compound, space group, case, theory, V/N [Å3/atom], experiment
orthorhombic AgAlO2, -, +1.5% [001] uniaxial strain, r²SCAN, 13, unstrained AgAlO2 (Pna21): volume 12.73 Å³/atom (diffraction)
ordered Sc0.25Al0.75N, Amm2, 20 GPa, GGA-PBEsol, 10, -